First-principles data

ZnAg2SiO4 in Pc, monoclinic | r2SCAN | volume per atom 13 Å³/atom; vs experimental value: volume 12.98 Å³/atom (diffraction)
CsAgHg2Si2Te6 in P-1 | r2SCAN+rVV10 | bulk modulus B0 20 GPa
Zr5Ge4 in Pnma | r2SCAN | E_f -0.9 eV atom⁻¹
RuSnAu7Sb7F48 in P1, triclinic | r2SCAN+rVV10 (remark: the magnetic order is undecided) | max. atomic moment 2.98 μB | volume magnetization μ0M 0.05 T | FM stabilisation energy against the most favourable competing order 0.0 meV per magnetic atom
MnTh3Si5 in Fdd2, orthorhombic | r2SCAN | max. atomic moment 2.87 μB | volume magnetization μ0M 0.00 T | Fermi-level spin polarization magnitude 0.00 % | FM stabilisation energy against the most favourable competing order -7 meV per magnetic atom
Ir5FeTh2B2 in P4/mbm, tetragonal | r2SCAN (remark: the magnetic order is undecided) | max. atomic moment 3.41 μB | volume magnetization μ0M 0.00 T | Fermi-level spin polarization magnitude 0.00 % | FM stabilisation energy against the most favourable competing order -3 meV per magnetic atom
K2Zn2HfSeS4 in C2/c | HSE06 | theoretical bandgap energy 1.4 eV
CaNiAs in Pnma | r2SCAN | modulus of rigidity 53 GPa | modulus of elasticity 133 GPa
Ti2W2AlC3 in P-6m2 | r2SCAN | volume per atom 12 Å³/atom
ferric arsenate in I-4, tetragonal | r2SCAN+U | volume per atom 18 Å³/atom; vs experimental value: FeAsO4 (P21/c): volume 12.36 Å³/atom (diffraction)
Sr3Cl2F4 in I4/mmm, tetragonal | a hybrid's calculation of manganese's light (HSE06 ΔSCF on r2SCAN+U's structure, scaled to measurement) | emission energy Eem of Mn²⁺ 2.48 eV
AlGa2ZnGeN5 in P1, triclinic | HSE06 | theoretical Eg^dir 2.95 eV